Calculated properties

Calculations on Ti4AlN3 (space group P63/mmc) (+1% biaxial strain in the (0001) plane) with PET-MAD-S 1.6 (machine-learned potential) yield an energy relative to the unstrained cell of 2.675 meV/atom and a mean in-plane stress, positive in tension of 3.746 GPa.
Calculations on CuAlAsBr (space group R3m) with r²SCAN+D3(BJ) yield a density of states within about 0.2 eV of the Fermi level of 0.400 states/eV per atom and a mean Fermi velocity of 6.310 10⁵ m/s.
As measured, SrRuO3 (Pnma) has a volume of 12.08 Å³/atom (diffraction). With PET-OMat-S (machine-learned potential), we obtain for strontium ruthenium oxide (SrRuO3) (space group Pnma) a volume of 12.4 Å³ per atom.
Calculations on cadmium tin sulfide (CdSnS2) (space group P4mm) with rev-vdW-DF2 (remark: doubtful) yield a density of states within about 0.2 eV of the Fermi level of 0.137 states/eV per atom.
Calculations on C15 LaPt2 with DFT-r2SCAN yield a density of states within about 0.2 eV of the Fermi level of 0.380 states/eV per atom, a shear modulus (Hill average) of 61.08 GPa, a Young's modulus (Hill average) of 161.7 GPa, an elastic constant C11 of 216.8 GPa, an elastic constant C12 of 120.8 GPa and an elastic constant C44 of 71.75 GPa.
With DFT-r2SCAN, we obtain for LaYFe2O6 (space group Pmc21) a net moment of 0.00 μB per atom.
Calculations on KAsCO (space group R3m) with DFT (LDA) yield a mean electron mass of 0.68 electron masses.
With vdW-DF-cx, we obtain for ordered FeSe0.25Te0.75 (space group P4mm) a calculated band gap of 0.00 eV.
In experiments on unstrained MgO (Fm-3m), the band gap is 7.6 eV. With DFT (LDA), we obtain for wurtzite MgO (on the lattice of ZnO) a calculated smallest direct gap of 3.606 eV.
With DFT-PBEsol, we obtain for PbZrO3 (space group P4mm) (+1% biaxial strain in the (001) plane) (remark: without LO-TO splitting) a top optical phonon of 548 cm⁻¹.
With Stillinger-Weber (force field), we obtain for a two-dimensional structure of MoSSe (+2.4% uniaxial strain along a shortest lattice vector) (remark: without LO-TO splitting) a top optical phonon of 490 cm⁻¹.
With DFT-PBE, we obtain for monoclinic AlNbO4 (space group C2/m) (+1% uniaxial strain along [100], other dimensions held) (remark: doubtful) a hole mass (harmonic mean over directions) of 3.124 m_e.
Calculations on HfZr4C2N3 (space group R3m) (at 8 GPa) with DFT-PBE yield a volume of 12.1 Å³ per atom.
Calculations on thallium vanadium fluoride (TlVF4) (space group C2/c) with DFT-r2SCAN yield a largest spin moment on one atom of 1.870 μB.
Experiment gives BAs (F-43m) a band gap of 1.82 eV (cubic (zinc blende), single crystal, 300 K, UV-visible absorption). Calculations on cubic BAs with DFT-HSE06 yield a calculated band gap of 1.86 eV.
With r²SCAN+rVV10, we obtain for YLuSi2O7 (space group C2/m) (-1.5% biaxial strain in the (100) plane, other dimensions held) a mean electron mass of 0.51 electron masses.
Calculations on ordered Hf0.75Ti0.25O2 (space group Amm2) with PET-OMAD-S (machine-learned potential) yield a volume of 10.6 Å³ per atom.
Calculations on YAu2Si2 (space group I4/mmm) with PET-OMAD-S (machine-learned potential) yield an energy of formation of -0.65 eV per atom.
Calculations on GeSSe (space group P3m1) with PBE+D3(BJ) yield a volume of 20.8 Å³ per atom.
With PET-MAD-S 1.6 (machine-learned potential), we obtain for tin carbide (Sn5C3) (space group P-43m) a shear modulus (Hill average) of 40.65 GPa, a Young's modulus (Hill average) of 105.7 GPa, an elastic constant C11 of 126.6 GPa, an elastic constant C12 of 69.19 GPa, an elastic constant C44 of 51.33 GPa and a Poisson's ratio (Hill average) of 0.300.
Calculations on lithium barium tantalum oxide (Li2BaTa2O7) (space group I4/mmm) (+1.5% uniaxial strain along [110]) with SCAN yield a calculated smallest direct gap of 2.924 eV.
With DFT-r2SCAN, we obtain for Ti8CN7 (space group Cmmm) (+2% biaxial strain in the (001) plane) a lattice constant a of 6.130 Å, a lattice constant b of 12.27 Å, a lattice constant c of 4.215 Å, a density of 5.165 g/cm³, a mean distance to the nearest neighbour of 2.108 Å and a shortest distance from Ti to its first shell of neighbours of 2.107 Å.
Calculations on yttrium aluminum oxide (YAlO3) (space group R-3c) (-3.6% uniaxial strain along [0001], other dimensions held) with DFT-PBEsol yield a lowest optical phonon at the zone centre (negative if imaginary) of 85.88 cm⁻¹.
In the lab, unstrained LiAlO2 (P41212) shows a volume of 10.52 Å³/atom (diffraction). With rigid-ion Morse (force field), we obtain for γ-LiAlO2 (-0.5% biaxial strain in the (001) plane) a volume of 10.0 Å³ per atom.